Simulation summary

crystal	symmetry	case	functional	cell volume per atom [Å^3/atom]	experiment
Ba2TiTaO6	P4/mmm	-	PBEsol	13.1	-
lanthanum bismuth aluminum oxide LaBiAl2O6	P4/mmm	-	SevenNet-l3i5 (machine-learned potential)	11.0	-
TiMoN	I-4m2	-	PET-MAD-S 1.6 (machine-learned potential)	12.0	-
fluorite-type MgF2	-	uniaxial [110] strain of -1%	PBE	10.3	unstrained MgF2 (P42/mnm): volume = 10.88 Å³/atom (diffraction)
BaSiN2	Cmce	uniaxial [010] strain of +2%	PET-OMAD-S (machine-learned potential)	15.2	unstrained BaSiN2 (Cmce): volume = 15.09 Å³/atom (150 K, diffraction)
Ga8P5As3	Pm	-	PET-OMat-S (machine-learned potential)	21.9	-
TiTaC	Imma	+2.25% biaxial strain in the (001) plane	PBEsol	13.2	-
alpha-Ga2O3	R-3c	-1% uniaxial strain along [0001]	LDA	9.5	unstrained Ga2O3 (C2/m): volume = 10.44 Å³/atom (273 K, diffraction)
Ge8S3Se5	C2/m	under an applied pressure of 0.5 GPa	r²SCAN	21.0	-
Sn2GeSi	C2/m	-	PBE	28.6	-
Ga5BN4Sb2	P3m1	-	r²SCAN	15.4	-
Ni-Ag compound NiAg	P6_3/mmc	-	LDA	13.1	-
PbZnTe2	R-3m	-	LDA	27.4	-
tin oxide SnO2	P4_2/nmc	-	SevenNet-l3i5 (machine-learned potential)	11.9	SnO2 (P42/mnm): volume = 11.91 Å³/atom (diffraction)
Ti-W compound Ti2W3	Fmmm	-	r²SCAN	16.0	-
Fe-Pt-Co compound Fe3Pt2Co3	P-4m2	+1% isotropic strain within the (001) plane	PET-OMat-S (machine-learned potential)	12.7	-